Q: What does vdW-DF-cx, under hydrostatic pressure give for hausmannite (manganese(II,III) oxide)?
A: The bulk modulus K is 128 GPa.
Experimentally, Mn3O4 (I41/amd) has a bulk modulus of 137.4 GPa.

Q: What does r2SCANh give for C15 CaAl2?
A: The bulk modulus K is 61 GPa.
As measured, it has a bulk modulus of 47 GPa.

Task: estimate the r2SCAN+D3 result for sillenite-type Bi12TiO20.
Answer: bulk modulus K 66 GPa

Q: What does r2SCAN+D4 give for alpha-molybdenum disilicide (space group I4/mmm)?
A: The bulk modulus K is 225 GPa.
In experiments on it, the bulk modulus is 188.7 GPa (tetragonal, 298 K, sample density 5.966 g/cm3, about 95% dense).

Q: What does DFT (PBEsol) give for zircon-type yttrium chromate(V)?
A: The bulk modulus K is 137 GPa.
Experiment gives YCrO4 (I41/amd) a bulk modulus of 136 GPa (zircon, powder, 300 K, high-pressure XRD).

Q: What does r2SCAN, Reuss's bound at 300 K give for cubic Ni (nickel) (space group Fm-3m)?
A: The bulk modulus K is 208 GPa.
Measurements on it find a bulk modulus of 177 GPa (fcc).

Task: estimate the rVV10, Reuss's bound, as under hydrostatic pressure result for A-type lanthanum oxide.
Answer: bulk modulus K 111 GPa
Experiment gives it a bulk modulus of 113 GPa (A-type hexagonal).

Q: What does r2SCAN0 give for cubic LaB6 (lanthanum hexaboride) (space group Pm-3m)?
A: The bulk modulus K is 186 GPa.
When it is measured, the bulk modulus is 164 GPa (CaB6 type).

Q: What does r2SCANh, Reuss's bound, as under hydrostatic pressure give for monoclinic LiN3 (lithium azide) (space group C2/m)?
A: The bulk modulus K is 35 GPa.
Measurements on LiN3 (C2/m) find a bulk modulus of 19.1 GPa (equation of state).

Task: estimate the DFT (PBEsol) result for rutile SnO2 (space group P42/mnm).
Answer: bulk modulus K 191 GPa
In the lab, it shows a bulk modulus of 205 GPa.

Q: What does r2SCAN meta-GGA give for hexagonal WB4 (tungsten tetraboride) (space group P6_3/mmc)?
A: The bulk modulus K is 305 GPa.
Measurements on WB4 (hexagonal hP10, P63/mmc) find a bulk modulus of 262.5 GPa (single crystal, 295 K, single-crystal X-ray diffraction under pressure to 54 GPa).

Q: What does r2SCAN, Reuss's bound, as under hydrostatic pressure give for magnesite (magnesium carbonate) (space group R-3c)?
A: The bulk modulus K is 113 GPa.
In experiments on it, the bulk modulus is 100 GPa.